DFT results

ZnV4(PO4)6 (P-1) by Boltzmann equation in r²SCAN+U => κC/(κP + κC) at T = 300 K (r2SCAN+U phonon BTE) 20.72 %, mean relative phonon linewidth at 300 K (BTE, r2SCAN+U) 2.38 %
Mg5VO6 (C2/m) by r²SCAN+U => compression modulus 170 GPa
Ag2CdGeSe3S (Cm), bands: hse06, direction: fastest, kelvin: 300, field: 100, length: 50, height: 0.49 by ensemble Monte Carlo (on r²SCAN's valleys corrected by HSE06, with an input set by hand) (remark: with an input chosen by hand, with imaginary phonons left out) => average electron velocity over the first 50 nm at 100 kV/cm 3.31 10⁷ cm/s, Monte Carlo electron mobility along the field 1400 cm²/Vs
ordered Hf0.5Ti0.5O2 (P21212) by r²SCANh => formation energy from the elements -3.55 eV per atom [experiment: HfTiO4 (orthorhombic alpha-PbO2 type, disordered, Pbcn): formation enthalpy -2034 kJ/mol (powder, 298 K, oxide-melt solution calorimetry with tabulated oxide enthalpies)]
HgCd2Se2S (Cmc21) by r²SCAN's bands fitted to HSE06's (with spin-orbit coupling) => HSE06+SOC band gap of the bands used 1.11 eV
La3Mg2Ga9 (Immm) by r²SCAN => magnetic moment per atom 0.00 Bohr magnetons per atom
Ca3MoO6 (R-3) by r²SCAN => effective mass of electrons 2.37 mₑ
Sc2OsPd(111) surface (Fm-3m) by r²SCAN+rVV10 => surface energy 2.19 J m⁻²